DFT results

An atomically thin sheet of In₃GaTe₂SeS was studied in PBE, where its E_form equals -0.4 eV per atom. monoclinic HgZn₃Te₃Se in Cm was studied in r2SCAN, where its E_form equals -0.5 eV per atom. Within PBE, monoclinic Pt₃Se₂Te₄ in Cm is found to have an E_form of -0.4 eV per atom. Within PBEsol, CrB-type niobium monoboride in Cmcm is found to have an E_form of -0.8 eV per atom. cubic nickel disilicide (NiSi₂) in Fm3̄m was studied in PBEsol, where its E_form equals -0.4 eV per atom. Experiment gives NiSi2 (Fm-3m) a formation enthalpy of -94.2 kJ/mol, or -0.325 eV/atom (298 K). Within PET-OMat-S (machine-learned potential), orthorhombic Ru₅Si₃ in Pbam is found to have an E_form of -0.4 eV per atom. Within r2SCAN, monoclinic Zr₃NbMoWN₆ in Cm is found to have an E_form of -1.2 eV per atom. Within SCAN, monoclinic Tl₂ZnI₂Cl₂ in P2₁ (remark: doubtful: it includes the strain energy of another functional's geometry) is found to have an E_form of -1.0 eV per atom. Within LDA, fluorite-type PtSn₂ is found to have an E_form of -0.5 eV per atom. Within PBEsol, Al3GaO6 in R3 is found to have an E_form of -2.8 eV per atom. tetragonal TiRuO₄ in P4̄2₁m was studied in PBE, where its E_form equals -2.0 eV per atom. MgCd3Pb2O8 in R-3m was studied in MACE-MPA-0 (machine-learned potential), where its E_form equals -1.3 eV per atom. ZrWTi2C4 in R-3m was studied in PBEsol, where its E_form equals -0.7 eV per atom. tetragonal HfScZr₂Cu₄Si₈ in I4mm was studied in PBE, where its E_form equals -0.5 eV per atom. Within LDA, rhombohedral In₂GaAlO₆ in R3 is found to have an E_form of -2.3 eV per atom. tetragonal tin(IV) oxide (SnO₂) in I4/m was studied in PBEsol, where its E_form equals -1.7 eV per atom. Experiment gives SnO2 (tetragonal, P42/mnm) a formation enthalpy of -580.7 kJ/mol (298 K). orthorhombic BaSrTiNbO₆ in Pmmm was studied in LDA (remark: doubtful: it includes the strain energy of another functional's geometry), where its E_form equals -3.4 eV per atom. Within MACE-MPA-0 (machine-learned potential), monoclinic Hf₂VSe₆ in C2/m (remark: doubtful: it includes the strain energy of another functional's geometry) is found to have an E_form of -1.1 eV per atom. orthorhombic TiIrSi₂ in Pmn2₁ was studied in r2SCAN (remark: doubtful: it includes the strain energy of another functional's geometry), where its E_form equals -0.6 eV per atom. Within r2SCAN, tetragonal Ba₃Si₄ in P4₂/mnm is found to have an E_form of -0.5 eV per atom. Experimentally, it has a formation enthalpy of -354.9 kJ/mol (powder, Knudsen effusion vapour pressures). Within LDA, rhombohedral Sb₂Se₂Te in R3m (remark: doubtful: it includes the strain energy of another functional's geometry) is found to have an E_form of -0.2 eV per atom. Within PBEsol, orthorhombic Fe₂Co₃PtNi₂ in Pmmm is found to have an E_form of -0.1 eV per atom. Within PBE+D3(BJ), monoclinic ReMoS₂Se₂ in C2/m is found to have an E_form of -0.6 eV per atom. monoclinic NbW₃Se₄Te₄ in Pm was studied in LDA (remark: doubtful: it includes the strain energy of another functional's geometry), where its E_form equals -0.4 eV per atom.